Computed values

Formula & Space group & System & measured & Theory & Remark & Result \\
\hline
orthorhombic Zn₂Li₂RbCsO₄ & C222, orthorhombic & - & - & AM05+U & - & relative permittivity εr (electronic contribution, averaged over directions) 3.537; n_avg (long-wavelength limit, mean over directions) 1.881 \\
orthorhombic Cd₃Mg₂O₅ & Imm2, orthorhombic & - & - & r2SCAN+D3(BJ)-ATM & doubtful & relative permittivity εr (electronic contribution, averaged over directions) 4.345; n_avg (long-wavelength limit, mean over directions) 2.084 \\
trigonal Sn₂HfBa₃O₉ & P3̄m1, trigonal & - & - & PBEsol & - & relative permittivity εr (electronic contribution, averaged over directions) 4.617; n_avg (long-wavelength limit, mean over directions) 2.149; refractive index difference ne − no -0.002 \\
rhombohedral Ag₃Rb₂FrAs₂ & R3̄m, rhombohedral & - & - & PBEsol & doubtful & relative permittivity εr (electronic contribution, averaged over directions) 8.052; n_avg (long-wavelength limit, mean over directions) 2.837 \\
triclinic GaAsS₃Se & P1, triclinic & - & - & r2SCAN+D3(BJ) & - & relative permittivity εr (electronic contribution, averaged over directions) 5.766; n_avg (long-wavelength limit, mean over directions) 2.401 \\
monoclinic BiYNa₂Te₃Se & Pm, monoclinic & biaxially strained by +2% in the (010) plane & - & AK13 & - & relative permittivity εr (electronic contribution, averaged over directions) 6.803; n_avg (long-wavelength limit, mean over directions) 2.608 \\
orthorhombic GaAl₄N₅ & Immm, orthorhombic & -3.6% biaxial (001) strain at constant perpendicular cell length & - & HLE16 & - & relative permittivity εr (electronic contribution, averaged over directions) 5.010; n_avg (long-wavelength limit, mean over directions) 2.238 \\
orthorhombic PdRb₂F₂I₂ & Pmm2, orthorhombic & - & - & HLE16 & doubtful & relative permittivity εr (electronic contribution, averaged over directions) 2.926; n_avg (long-wavelength limit, mean over directions) 1.710 \\
tetragonal Al₂SbAs & P4̄m2, tetragonal & 1/1 superlattice & - & PBEsol & doubtful & relative permittivity εr (electronic contribution, averaged over directions) 11.08; average lattice thermal conductivity at room temperature 37.87 W/(m·K); lattice thermal conductivity perpendicular to the c axis at room temperature 39.49 W/(m·K); lattice contribution to the c-axis thermal conductivity at room temperature 34.63 W/(m·K); directionally averaged lattice thermal conductivity at room temperature without isotope scattering 38.46 W/(m·K); n_avg (long-wavelength limit, mean over directions) 3.328 \\
rock-salt BaO & Fm-3m & at 8 GPa & BaO (halite type, Fm-3m) at ambient pressure: refractive index 1.958 (at 589 nm); BaO (rock-salt, Fm-3m) at ambient pressure: electronic permittivity 3.8 & r2SCAN & - & relative permittivity εr (electronic contribution, averaged over directions) 3.959; n_avg (long-wavelength limit, mean over directions) 1.990; refractive index difference ne − no 0.000 \\
orthorhombic HfSi₂GeO₈ & Cmm2, orthorhombic & - & - & r2SCAN & - & relative permittivity εr (electronic contribution, averaged over directions) 3.874; n_avg (long-wavelength limit, mean over directions) 1.968 \\
hexagonal ScRbTe₂ & P6₃/mmc, hexagonal & - & - & EV93 & - & relative permittivity εr (electronic contribution, averaged over directions) 7.253; n_avg (long-wavelength limit, mean over directions) 2.693 \\
ZnIn2Se4 & P-42m & - & ZnIn2Se4 (I-4): electronic permittivity 6.84 (film, nanostructure, transmittance and reflectance) & PBEsol & doubtful & relative permittivity εr (electronic contribution, averaged over directions) 8.294; average lattice thermal conductivity at room temperature 5.207 W/(m·K); lattice thermal conductivity perpendicular to the c axis at room temperature 5.241 W/(m·K); lattice contribution to the c-axis thermal conductivity at room temperature 5.138 W/(m·K); directionally averaged lattice thermal conductivity at room temperature without isotope scattering 5.317 W/(m·K); n_avg (long-wavelength limit, mean over directions) 2.880 \\
rock-salt calcium oxide & Fm3̄m, cubic & - & electronic permittivity 3.28 (square of refractive index, labelled sodium D line), refractive index 1.83 (cubic, at 589 nm, light microscopy) & LDA & - & relative permittivity εr (electronic contribution, averaged over directions) 3.876; n_avg (long-wavelength limit, mean over directions) 1.969; refractive index difference ne − no 0.000 \\
rhombohedral Ag₆N₂O₆SeS & R3, rhombohedral & - & - & LDA & doubtful & relative permittivity εr (electronic contribution, averaged over directions) 5.549; n_avg (long-wavelength limit, mean over directions) 2.356 \\
MgZn5S4Se2 & P3m1 & - & - & r2SCAN+D3(BJ)-ATM & - & relative permittivity εr (electronic contribution, averaged over directions) 5.381; n_avg (long-wavelength limit, mean over directions) 2.320; refractive index difference ne − no -0.004 \\
CaAg2Te2 & P-3m1 & - & - & LDA & doubtful & relative permittivity εr (electronic contribution, averaged over directions) 10.34; n_avg (long-wavelength limit, mean over directions) 3.216 \\
tetragonal V₂YLaO₈ & I4̄m2, tetragonal & - & - & r2SCAN+D3(BJ) & - & relative permittivity εr (electronic contribution, averaged over directions) 3.968; n_avg (long-wavelength limit, mean over directions) 1.992; refractive index difference ne − no 0.193 \\
orthorhombic Cu₂SiS₃ & Cmc2₁, orthorhombic & biaxially strained by +1.5% in the (010) plane & - & r2SCAN+D3(BJ) & - & relative permittivity εr (electronic contribution, averaged over directions) 7.875; n_avg (long-wavelength limit, mean over directions) 2.806 \\
CdZn3O4 & P-4m2 & - & - & r2SCAN & doubtful & relative permittivity εr (electronic contribution, averaged over directions) 5.336; n_avg (long-wavelength limit, mean over directions) 2.310 \\
RbKSr2Sb2 & P4mm & - & - & r2SCAN+D3(BJ) & - & relative permittivity εr (electronic contribution, averaged over directions) 5.403; n_avg (long-wavelength limit, mean over directions) 2.324 \\
Ba2SrV2O8 & R-3m & - & - & PBEsol & - & relative permittivity εr (electronic contribution, averaged over directions) 3.998; n_avg (long-wavelength limit, mean over directions) 1.999; refractive index difference ne − no 0.029 \\
Ag3Cl2At & Imm2 & - & - & r2SCAN & doubtful & relative permittivity εr (electronic contribution, averaged over directions) 4.435; n_avg (long-wavelength limit, mean over directions) 2.106 \\
tetragonal SnCdK₂S₄ & I4̄2m, tetragonal & at 6 gigapascals & - & r2SCAN+D3(BJ)-ATM & - & relative permittivity εr (electronic contribution, averaged over directions) 5.080; n_avg (long-wavelength limit, mean over directions) 2.254; refractive index difference ne − no 0.272 \\
Ba4As5P7 & P1 & - & - & PBEsol & doubtful & relative permittivity εr (electronic contribution, averaged over directions) 11.90; n_avg (long-wavelength limit, mean over directions) 3.450 \\
monoclinic Cd₃BeTe₃S & Cm, monoclinic & - & - & r2SCAN+D3(BJ)-ATM & - & relative permittivity εr (electronic contribution, averaged over directions) 7.111; n_avg (long-wavelength limit, mean over directions) 2.667 \\
trigonal ZnO (zinc oxide) & P3m1, trigonal & - & ZnO (P63mc): electronic permittivity 3.7; ZnO (wurtzite, P63mc): refractive index 2 (300 K) & r2SCAN & doubtful & relative permittivity εr (electronic contribution, averaged over directions) 4.444; n_avg (long-wavelength limit, mean over directions) 2.108 \\
chalcopyrite magnesium silicon phosphide & - & strained +1.5% in shear between [100] and [001] & unstrained MgSiP2 (I-42d): electronic permittivity 7.423 (single crystal, in the basal plane, ellipsometry) & r2SCAN+D4 & - & relative permittivity εr (electronic contribution, averaged over directions) 7.719; n_avg (long-wavelength limit, mean over directions) 2.778 \\
orthorhombic PdRb₂O₂ & Immm, orthorhombic & - & - & AM05 & - & relative permittivity εr (electronic contribution, averaged over directions) 4.567; n_avg (long-wavelength limit, mean over directions) 2.137 \\
Hf3TiRh4P4 & P-43m & - & - & EV93 & doubtful & relative permittivity εr (electronic contribution, averaged over directions) 15.78; n_avg (long-wavelength limit, mean over directions) 3.973 \\
monoclinic BiSrBS₄ & C2/m, monoclinic & - & - & r2SCAN & - & relative permittivity εr (electronic contribution, averaged over directions) 6.134; n_avg (long-wavelength limit, mean over directions) 2.477 \\
tetragonal Ca₂LiPSe & P4/mmm, tetragonal & - & - & r2SCAN+D3(BJ)-ATM & - & relative permittivity εr (electronic contribution, averaged over directions) 6.022; n_avg (long-wavelength limit, mean over directions) 2.454 \\